[r2SCAN meta-GGA] Nb4C3Si (P63/mmc), -2% axial strain in the [0001] direction: cell length a = 3.213 Å, lattice parameter c = 22.32 Å, theoretical density = 7.252 g/cm^3, avg. NN distance r_NN = 2.267 Å, shortest bond length from C to its first coordination sphere = 2.193 Å, maximum distance from C to its first-shell neighbors = 2.264 Å
[PBEsol+U] ScTiTaO6 (P42nm), on the lattice of AlTiTaO6: hole effective mass m_h* harmonically averaged over directions = 1.861 m_e
[PET-OMat-S (machine-learned potential)] Sc2AlBi3 (P-6m2) (remark: doubtful: it relaxed to a cell whose proportions differ from the given one's by over 8%): heat of formation = -0.25 eV atom⁻¹
[GGA-PBE] YCr4Ge2 (P42/mnm): heat of formation = -0.10 eV atom⁻¹
[DFT-LDA] ordered AlAs0.75Sb0.25 (R3m), ε_biax = +2.4% in the (10-10) plane: calculated minimum direct band gap = 0.269 eV
[DFT-LDA] ordered Co2Si0.75Ge0.25 (Pm), ferromagnetic (010) planes stacked antiferromagnetically (remark: doubtful: it includes the strain energy of another functional's geometry): energy difference ΔE relative to the calculation started from ferromagnetic (FM) order = -3.01 meV per Co atom
[GGA-PBE] Al4AsSb3 (P3m1): bulk modulus = 52 GPa
[HSE06 hybrid DFT] Sn2SiGeSe8, nanosheet, +4.8% in-plane biaxial strain: calculated band-gap energy = 0.84 eV
[GGA-PBE] TiCo (Pm-3m), ε_biax = -4.5% in the (001) plane (remark: doubtful): DOS near E_F (about ±0.2 eV) = 1.323 states/eV per atom, Fermi-surface average of v_F = 2.874 10⁵ m/s, total energy per atom referenced to zero strain = 37.40 meV/atom, ⟨σ_∥⟩ (tension positive) = -6.182 GPa
[GGA-PBE] vanadium phosphide (Fm-3m) (remark: doubtful): atomic volume = 13.9 Å³ per atom; vs measured: VP (P63/mmc): volume = 13.62 Å³/atom (diffraction)
[GGA-PBE] SnSiO4 (Cmmm), +1% uniaxial strain along [100]: maximum distance from Si to its first-shell neighbors = 1.874 Å, average strain perpendicular to the loading direction = -0.201 %
[GGA-PBEsol] Cu2InAlTe4 (I-4), +1.2% uniaxial strain along [110]: average strain perpendicular to the loading direction = -0.373 %